Calculated properties

## CoCuAl (F-43m, cubic), +1.5% biaxial strain in the (111) plane
DFT-PBE results
net moment: 0.2 μB per atom

## Ga2Al2P3As (Cm)
DFT-r2SCAN results
remark: doubtful
mean electron mass: 0.17 electron masses

## LaLuO3 (P3m1, trigonal)
PBE+D3(BJ) results
mean electron mass: 1.63 electron masses

## W3Mo5N8 (P-6m2, hexagonal), -0.75% biaxial strain in the (0001) plane
DFT-r2SCAN results
volume: 10 Å³ per atom

## BiGaO3 (C2/m, monoclinic), +0.8% uniaxial strain along [001]
DFT-PBE results
lattice constant a: 12.34 Å
lattice constant b: 3.236 Å
lattice constant c: 7.229 Å
density: 7.808 g/cm³
mean distance to the nearest neighbour: 2.052 Å
shortest distance from O to its first shell of neighbours: 1.945 Å

## Pb7Bi4Se13 (C2/m, monoclinic), +1% uniaxial strain along [100]
PET-OMAD-S (machine-learned potential) results
volume: 29 Å³ per atom
experiment: unstrained Pb7Bi4Se13 (C2/m): volume 28.43 Å³/atom (100 K, diffraction)

## GaS, 2D sheet, +0.8% uniaxial strain in its plane, at right angles to a shortest lattice vector
PET-OMat-S (machine-learned potential) results
remark: without LO-TO splitting
top optical phonon: 344 cm⁻¹

## ScB6N7 (Fmm2, orthorhombic)
r2SCAN+rVV10 results
hole mass (harmonic mean over directions): 1.037 m_e

## orthorhombic tridymite (SiO2) (C2221), +2% uniaxial strain along [001]
HSE06@PBE results
computed band gap: 7.3 eV
experiment: unstrained SiO2 (phase not stated): band gap 9.0 eV (indirect)

## TiZrTaNbS8 (P2/m, monoclinic), on the lattice of HfZrTaNbS8
PBE+D3(BJ) results
computed band gap: 0.0 eV

## CeCu2Ge2 (I4/mmm), +1.5% biaxial strain in the (001) plane
DFT-PBE results
remark: doubtful
density of states within about 0.2 eV of the Fermi level: 1.310 states/eV per atom
spin polarisation near the Fermi level: 70.72 %

## ScGaN2 (R-3m, rhombohedral), on the lattice of ScInN2
HSEsol+SOC results
computed smallest direct gap: 2.626 eV

## Sr2TiMoO6 (I4/m)
vdW-DF2 results
computed band gap: 0.0 eV

## In2PI (P-6m2)
rSCAN results
computed band gap: 0.5 eV

## Al2SbAs (P-4m2, tetragonal)
DFT-PBE results
remark: without LO-TO splitting
top optical phonon: 348 cm⁻¹

## HfSSe (R3m, rhombohedral), +2.4% uniaxial strain along [1-100]
PET-OMat-S+D3(BJ) (machine-learned potential) results
volume: 23 Å³ per atom

## LuGa3O6 (Cm, monoclinic)
rSCAN results
hole mass (harmonic mean over directions): 1.140 m_e

## CdHgSe2 (P3m1, trigonal)
PBE+D3 results
volume: 29 Å³ per atom

## Hf2TiSe6 (R-3, rhombohedral), +2.4% uniaxial strain along [11-20]
PBE+D3(BJ) results
lattice constant a: 6.331 Å
lattice constant c: 17.92 Å
density: 6.941 g/cm³
mean distance to the nearest neighbour: 2.601 Å
shortest distance from Ti to its first shell of neighbours: 2.580 Å
longest distance from Ti to its first shell of neighbours: 2.598 Å

## VZn2Ge (P4/mmm, tetragonal), on the lattice of HfZn2Ge
DFT-PBE results
net moment: 0.4 μB per atom

## Ti5NbN6 (P-3m1, trigonal)
DFT-PBEsol results
density of states within about 0.4 eV of the Fermi level: 0.428 states/eV per atom

## Al2CS (R3m, rhombohedral), -2.4% biaxial strain in the (0001) plane
DFT-PBE results
lattice constant a: 3.374 Å
lattice constant c: 18.42 Å
density: 2.690 g/cm³
mean distance to the nearest neighbour: 2.025 Å
shortest distance from S to its first shell of neighbours: 2.298 Å
longest distance from S to its first shell of neighbours: 2.635 Å

## HfPtS2Se2 (P2/m), +3.38% shear strain between [001] and [010]
MACE-MPA-0+D3(BJ) (machine-learned potential) results
energy relative to the unstrained cell: 1.868 meV/atom
shear stress: 0.816 GPa

## Pd4GeSi (C2/m, monoclinic), -3.6% biaxial strain in the (001) plane, other dimensions held
DFT-PBE results
density of states within about 0.2 eV of the Fermi level: 0.307 states/eV per atom